Calculated properties

rhombohedral boron suboxide (B6O) (space group R-3m), biaxial ε∥ = -3%, (0001) plane | PET-OMAD-S (machine-learned potential) | V/N 6.9 Å^3/atom [observed: unstrained B6O (R-3m): volume = 7.34 Å³/atom (diffraction)]
AlB2N2P (space group P3m1), -2% biaxial strain in the (0001) plane | LAK | V/N 9.4 Å^3/atom
rock-salt sodium bromide, biaxial ε∥ = +2%, (111) plane | PBEsol | V/N 26.4 Å^3/atom [observed: unstrained NaBr (Fm-3m): volume = 26.64 Å³/atom (diffraction)]
3R-calcium disilicide (space group R-3m) | r2SCAN | V/N 22.4 Å^3/atom [observed: CaSi2 (P-3m1): volume = 22.25 Å³/atom (diffraction)]
rhombohedral AlInO3 (space group R3m) | rev-vdW-DF2 | V/N 11.1 Å^3/atom
tetragonal HgRb2O2 (space group I4/mmm) | LDA | V/N 22.7 Å^3/atom [observed: volume = 24.39 Å³/atom (diffraction)]
trigonal Ga3P2Sb (space group P3m1) | PET-OMAD-S (machine-learned potential) | V/N 22.7 Å^3/atom
cubic MgCNi3 (space group Pm-3m), biaxial ε∥ = +1%, (001) plane | PBEsol | V/N 10.9 Å^3/atom